First-principles data

Compound	Space group	Case	Method	Remark	Result	experiment
SrOsF6	R-3	on the lattice of BaOsF6	HISS	-	calculated energy gap 3.36 eV	-
Sn2Pb2TeSSe2	Cm, no. 8	-	rev-vdW-DF2	-	V/N 28.6 Å³ per atom	-
Sn2GeTe6	P-3m1, no. 164	-	LDA (VWN)	-	DOS near EF (about ±0.2 eV) 0.624 states/eV per atom	-
Cd12V	Im-3, no. 204	-	PBEsol	-	V/N 20.7 Å³ per atom	-
TiSn2Pt2S10	P3m1	-	HSE06	-	calculated energy gap 0.80 eV	-
TiSSe	I212121	+2% uniaxial strain along [010], other dimensions held	GFN1-xTB (tight binding)	doubtful: it relaxed to a cell whose proportions differ from the given one's by over 8%	effective mass of electrons 2.96 mₑ	-
NaCl-type CdTe	-	+1.5% isotropic strain within the (110) plane	SCAN	-	DOS near EF (about ±0.2 eV) 0.437 states/eV per atom; average electron speed at the Fermi level 5.317 10⁵ m/s; strain energy Es 2.418 meV per atom; mean biaxial stress (tension positive) 1.218 GPa	-
Ba3PbO4	Amm2	-	SCAN	-	calculated energy gap 2.21 eV	-
Pd12Cr	Im-3, no. 204	-	PET-OMat-S (machine-learned potential)	not the ground state	V/N 15.5 Å³ per atom	-
CoAg2GeSe4	Pmn2_1, no. 31	FM configuration	PBEsol	-	V/N 23.3 Å³ per atom	-
NpSi3	P4/mmm, no. 123	-	HSE06	-	magnetic moment 0.00 Bohr magnetons per atom	-
VAlO4	Cmcm, no. 63	-	r2SCAN	-	V/N 10.8 Å³ per atom	-
V2PbO6	P-31m, no. 162	-	PBEsol+U	-	calculated Eg (direct) 1.124 eV	V2PbO6 (Pnma): band gap 2.6 eV
Zn5MgSeTe5	P3m1, no. 156	-	LDA	-	effective mass of electrons 0.09 mₑ	-
Ni5Mn2Fe3	P3m1, no. 156	-	MACE-MPA-0 (machine-learned potential)	-	lowest optical phonon frequency at Γ (imaginary shown as negative) 42.45 cm⁻¹	-
CdNi2	Pnma	-	AM05	-	calculated energy gap 0.00 eV	-